{"compound": "Na2LiCoH6", "space_group": "P-3m1", "method": "LDA+U+SOC", "computed maximum gap around the Fermi energy [eV]": 2.664, "computed occupied-unoccupied gap [eV]": 2.664}
{"compound": "Rb3MgH5", "space_group": "I4/mcm", "system": "Au substituting for Mg, 1 in 4", "method": "mTASK", "computed maximum gap around the Fermi energy [eV]": 2.290, "computed occupied-unoccupied gap [eV]": 1.200}
{"compound": "B-type scandium oxide", "space_group": "C2/m", "system": "Cu_{Sc} (site 2 of 3), site fraction 1/12", "expt.": "undoped Sc2O3 (Ia-3): band gap = 6.3 eV", "method": "GGA-PBEsol", "computed maximum gap around the Fermi energy [eV]": 2.449, "computed occupied-unoccupied gap [eV]": 0.983}
{"compound": "In2Ga4P5Sb", "space_group": "Cm", "system": "neutral Ga vacancy (site 4 of 4), 36-atom cell", "method": "r2SCAN0", "remark": "doubtful: the k-mesh, or the interpolation on it, may be too coarse", "computed maximum gap around the Fermi energy [eV]": 1.276}